First-principles data

r2SCAN meta-GGA gives AgAsO2 (P21/m, no. 11) (remark: doubtful: it relaxed to a cell whose proportions differ from the given one's by over 8%) a calculated bandgap of 2.2 eV. HSE06 hybrid DFT predicts that NaZn2GaO4 (I-42m, no. 121) (+2% biaxial strain parallel to (110), zero out-of-plane strain) has a calculated bandgap of 3.2 eV. optPBE-vdW gives TeOF2 (P1, no. 1) a calculated bandgap of 3.2 eV. r2SCANh predicts that Cs2KAl3Bi3H3 (R3, no. 146) has a calculated bandgap of 1.4 eV. MGGAC gives CsHSe (Ama2) a calculated bandgap of 3.9 eV. GGA-PBEsol predicts that Tl3NbO4 (Imm2, no. 44) (pressurized to 6 GPa) has a calculated bandgap of 1.7 eV. v2-sregTM gives NbPd2Al (P4/mmm, no. 123) (pressurized to 2 GPa) a calculated bandgap of 0.0 eV. HISS predicts that ordered Cd0.5Mg0.5S0.25Te0.75 (P3m1, no. 156) has a calculated bandgap of 2.3 eV. GGA-PBEsol predicts that Zn2Y (Fd-3m, no. 227) has a calculated bandgap of 0.0 eV. HSE06 hybrid DFT gives tetragonal Cr2B a calculated bandgap of 0.0 eV. Experimentally, it has a band gap of 0 eV (tetragonal, metallic, no gap). LAK predicts that In3S (R-3m, no. 166) has a calculated bandgap of 0.0 eV. HSE06 hybrid DFT gives CuAl2-type In2Cu (shear strain of +4.5% between the [001] and [100] directions) a calculated bandgap of 0.0 eV. PBEsol+SOC gives Sr6AlFeO2 (Fm-3m) a calculated bandgap of 0.0 eV. vdW-DF-C09 predicts that NbIrLi (P-62m) (on the lattice of NbIrZn) has a calculated bandgap of 0.0 eV. HSE06 hybrid DFT predicts that AlSc2Hf (P4/mmm, no. 123) has a calculated bandgap of 0.0 eV. HSE06 hybrid DFT gives Ru3CuAl4 (P4/mmm, no. 123) a calculated bandgap of 0.0 eV. DD-r2SCANH gives AlGa3GeO8 (Cm, no. 8) a calculated bandgap of 6.2 eV. HSE06 hybrid DFT gives V4GeTe8 (F-43m, no. 216) a calculated bandgap of 0.0 eV. HSE06 hybrid DFT predicts that TiNb2Si2C5 (R3m, no. 160) has a calculated bandgap of 0.0 eV. r2SCAN meta-GGA gives T′-phase La2CuO4 a calculated bandgap of 0.0 eV. GGA-PBEsol predicts that Ga3AlP3Sb (Amm2) (on the lattice of Ga3AlAs3Sb) has a calculated bandgap of 0.2 eV. Hartree-Fock predicts that LiGeAs (R-3m, no. 166) has a calculated bandgap of 3.7 eV. HSE06 hybrid DFT predicts that rock salt NbN has a calculated bandgap of 0.0 eV. In experiments on NbN (Fm-3m), the band gap is 0 eV (a metal, no gap). GW (G₀W₀@r2SCAN) predicts that ordered Mg0.25Zn0.75S0.5Se0.5 (Amm2, no. 38) has a calculated bandgap of 3.2 eV. GW (G₀W₀@r2SCAN) predicts that HfO2 (P42/nmc, no. 137) has a calculated bandgap of 6.5 eV. Measurements on HfO2 (phase not stated) find a band gap of 5.8 eV (approximate). DFT-LDA predicts that KLaIn2I5Cl (P1, no. 1) has a calculated bandgap of 2.5 eV. r2SCAN meta-GGA gives AuGeAs (R3m) a calculated bandgap of 0.7 eV. evGW0@PBEsol gives ordered RbNa0.5Li0.5ZnSe2 (C222, no. 21) a calculated bandgap of 2.9 eV. N12-SX gives CsCl-type FeSi (+2% biaxial strain parallel to (111)) a calculated bandgap of 0.0 eV. When unstrained FeSi (B20, P213) is measured, the band gap is 0.05 eV (at low temperature, approximate). HSE06 hybrid DFT predicts that BaPb3S4 (Cmmm, no. 65) (uniaxial [010] strain of +1.6%, laterally clamped) has a calculated bandgap of 1.4 eV. PBEsol+D3(BJ) predicts that BiIn2SbTe6 (Pm, no. 6) (-3% biaxial strain parallel to (001)) has a calculated bandgap of 0.0 eV. GW (G₀W₀@HSE06) gives CsRbHOCl (P1, no. 1) (+1.5% biaxial strain parallel to (001)) a calculated bandgap of 6.0 eV.